With PBE+D3(BJ), we obtain for tetragonal LaOI (lanthanum oxyiodide) (No. 129) a lattice constant a of 4.139 Å, a lattice constant c of 8.985 Å, a density of 6.081 g/cm³ and a mean distance to the nearest neighbour of 2.747 Å. In the lab, it shows a = 4.144, c = 9.126 Å (diffraction).
With DFT-PBE, we obtain for hexagonal FeTc3Ta2 (No. 194) a lattice constant a of 5.072 Å and a lattice constant c of 8.237 Å.
With DFT-PBE, we obtain for Hf3CoNiSi3 (Amm2) (+1.6% biaxial strain in the (001) plane) a lattice constant a of 13.05 Å, a lattice constant b of 3.891 Å, a lattice constant c of 9.746 Å, a density of 9.901 g/cm³, a mean distance to the nearest neighbour of 2.470 Å and a shortest distance from Hf to its first shell of neighbours of 2.725 Å.
With PBE+U, we obtain for V7TlO12 (C2/m) a lattice constant a of 10.49 Å, a lattice constant b of 7.636 Å, a lattice constant c of 7.576 Å and a β of the conventional cell of 133.6 °.